DFT results

With PBEsol, we obtain for 2H-Ge (-0.5% [11-20] uniaxial strain) a lowest optical phonon at the zone centre (negative if imaginary) of 48.04 cm⁻¹. With PBEsol, we obtain for Ga2AlN3 [I-4m2] a lowest optical phonon at the zone centre (negative if imaginary) of 172.8 cm⁻¹, a mean electronic relative permittivity of 5.404, a long-wavelength refractive index (mean over directions) of 2.325 and a birefringence (extraordinary less ordinary index) of -0.008. Calculations on TiGeSi [Fdd2] (+0.5% uniaxial strain along [010]) with PBEsol yield a lattice constant a of 4.870 Å, a lattice constant b of 8.659 Å, a lattice constant c of 8.354 Å, a density of 5.603 g/cm³, a mean distance to the nearest neighbour of 2.576 Å and a shortest distance from Si to its first shell of neighbours of 2.575 Å. Calculations on Ba₂OsGaO₆ [Fm-3m, #225] with PBEsol (remark: not the ground state) yield a magnetic moment of 0.3 μB/atom. Calculations on In₃GaO₆ [R3, #146] (biaxially strained by +2% in the (0001) plane) with PBE0@PBE yield a calculated smallest direct gap of 3.227 eV. With PBEsol, we obtain for B2 CoFe (biaxially strained by -1.2% in the (001) plane) a density of states within about 0.2 eV of the Fermi level of 0.772 states/eV per atom, a mean Fermi velocity of 3.646 10⁵ m/s, a spin polarisation near the Fermi level of -60.04 %, a largest spin moment on one atom of 2.691 μB, an energy relative to the unstrained cell of 2.736 meV/atom and a mean in-plane stress, positive in tension of -3.149 GPa. Experiment gives unstrained CoFe (Pm-3m) an ordered moment of 2.9 μB (for Fe). With HSE06@PBE, we obtain for SnTe [P6₃/mmc, #194] a calculated smallest direct gap of 0.700 eV. In the lab, SnTe (NaCl type, Fm-3m) shows a band gap of 0.18 eV (at L). With MACE-MPA-0 (machine-learned potential), we obtain for AgPb [Pm-3m, #221] a volume of 25 Å³/atom. With PBE, we obtain for WP [P-6m2, #187] a volume of 15 Å³/atom. As measured, WP (Pnma) has a volume of 14.39 Å³/atom (diffraction). With AM05, we obtain for Pb2HfZrO6 [P4/mmm] (remark: doubtful: it includes the strain energy of another functional's geometry) a formation energy of -2.5 eV/atom. Calculations on InAl₂SbAs₂ [Imm2, #44] with PET-OMat-S (machine-learned potential) yield a lowest optical phonon at the zone centre (negative if imaginary) of 53.11 cm⁻¹. With PBE+D3(BJ), we obtain for ZrWS4 [P-6m2] (-1% biaxial strain in the (0001) plane) a lattice constant a of 3.295 Å, a lattice constant c of 12.09 Å, a density of 5.891 g/cm³, a mean distance to the nearest neighbour of 2.475 Å, a shortest distance from S to its first shell of neighbours of 2.438 Å and a longest distance from S to its first shell of neighbours of 2.513 Å. With PBE+D3(BJ), we obtain for In2GaSb2As [Imm2] (remark: doubtful) a shear modulus (Hill average) of 24.38 GPa, a Young's modulus (Hill average) of 62.32 GPa, a Poisson's ratio (Hill average) of 0.278, a Vickers hardness (empirical estimate) of 3.681 GPa, a longitudinal speed of sound in a polycrystal of 3.791 km/s and a transverse speed of sound in a polycrystal of 2.102 km/s. Calculations on Ti₃Co₃GeSi₂ [P-62m, #189] (under 6 GPa pressure) with PBEsol yield a lattice constant a of 5.916 Å, a lattice constant c of 3.703 Å, a density of 6.647 g/cm³, a mean distance to the nearest neighbour of 2.371 Å, a shortest distance from Co to its first shell of neighbours of 2.271 Å and a longest distance from Co to its first shell of neighbours of 2.924 Å. With PBEsol, we obtain for Y6CoBr10 [P-1] (-3% uniaxial strain along [100]) (remark: doubtful: the cells may differ in a second way, such as a distortion that only some of them made, so their differences needn't come from the stated change) a lattice constant b of 8.949 Å, a lattice constant c of 8.982 Å, a density of 4.609 g/cm³, a mean distance to the nearest neighbour of 2.735 Å, a shortest distance from Co to its first shell of neighbours of 2.526 Å and a longest distance from Co to its first shell of neighbours of 2.621 Å. With r²SCAN, we obtain for L12 FePt₃ [Pm-3m, #221] (remark: not the ground state) a density of states within about 0.2 eV of the Fermi level of 0.698 states/eV per atom, a mean Fermi velocity of 4.387 10⁵ m/s, a spin polarisation near the Fermi level of -23.44 % and a largest spin moment on one atom of 3.441 μB. Experimentally, FePt3 (Pm-3m) has an ordered moment of 3.3 μB (for Fe, neutron diffraction). With PBEsol, we obtain for a 2D sheet of HfNbS₄ a work function of 5.5 eV. Calculations on CuAu-ordered InGaP₂ with PBE (remark: without LO-TO splitting) yield a highest zone-center phonon of 326 cm-1. Measurements on InGaP2 (alloy, F-43m) find a highest zone-centre phonon of 372 cm⁻¹ (infrared transmission). Calculations on Sn₄S₃SeTe₄ [P3m1, #156] with PBE+D3(BJ) yield a formation energy of -0.2 eV/atom. Calculations on P4S5 [P21/m] (at 3 GPa) with HSE06 yield a calculated smallest direct gap of 2.992 eV. With PET-OMat-S (machine-learned potential), we obtain for MnFe₂Pt₂Pd₇ [Pmm2, #25] a bulk modulus of 157 GPa. With r²SCAN, we obtain for HgSn₃ [P6₃/mmc, #194] a volume of 26 Å³/atom. Calculations on MnFeNi₂ [I-4m2, #119] with MEAM (force field) yield a volume of 12 Å³/atom. Calculations on W15Co [Pm-3m] with PBEsol (remark: doubtful) yield a density of states within about 0.4 eV of the Fermi level of 0.630 states/eV per atom.